DFT (PBEsol) predicts that MnFe5GeGa (Amm2) (+1% uniaxial strain along [010]) has a net magnetic moment μ of 1.4 μ_B/atom. TPSS predicts that Pb2RuTaO6 (#123) has a net magnetic moment μ of 0.1 μ_B/atom. DD-r2SCANH predicts that β-O has a net magnetic moment μ of 1.0 μ_B/atom. r2SCAN meta-GGA gives LaCrH6 (#166) a net magnetic moment μ of 0.0 μ_B/atom. r2SCAN meta-GGA predicts that VPd6Au2 (#12) has a net magnetic moment μ of 0.2 μ_B/atom. r2SCAN meta-GGA predicts that Ni3Pt4Cu (#123) (pressure: 5 GPa) has a net magnetic moment μ of 0.5 μ_B/atom. HSE06 hybrid DFT gives Co2Ag3Al3 (#123) (pressure: 5 GPa) a net magnetic moment μ of 0.3 μ_B/atom. DFT (PBEsol) predicts that Mo4MnGaSe8 (#216) (-3% (111) biaxial strain) has a net magnetic moment μ of 0.3 μ_B/atom. WC predicts that CrRhNi2 (#22) has a net magnetic moment μ of 0.0 μ_B/atom. DFT-LDA gives Cr2As (Fm-3m) (remark: not the ground state) a net magnetic moment μ of 1.2 μ_B/atom. AM05 predicts that FeAlGe (#107) has a net magnetic moment μ of 0.3 μ_B/atom. r2SCAN meta-GGA gives CoPd4 (#87) ((001)-layered antiferromagnetic order) a net magnetic moment μ of 0.0 μ_B/atom. DFT-LDA predicts that UAsTe (#139) has a net magnetic moment μ of 0.6 μ_B/atom. In the lab, UAsTe (I4/mmm) shows a saturation moment per atom of 0.43 μB (magnetization). MVS gives Rh2CoGe (#139) a net magnetic moment μ of 0.7 μ_B/atom. r2SCAN meta-GGA predicts that URuGa5 (P4/mmm) has a net magnetic moment μ of 0.0 μ_B/atom. DFT-LDA gives HgRhF6 (#148) (remark: doubtful: the smearing may have much effect on the result) a net magnetic moment μ of 0.1 μ_B/atom.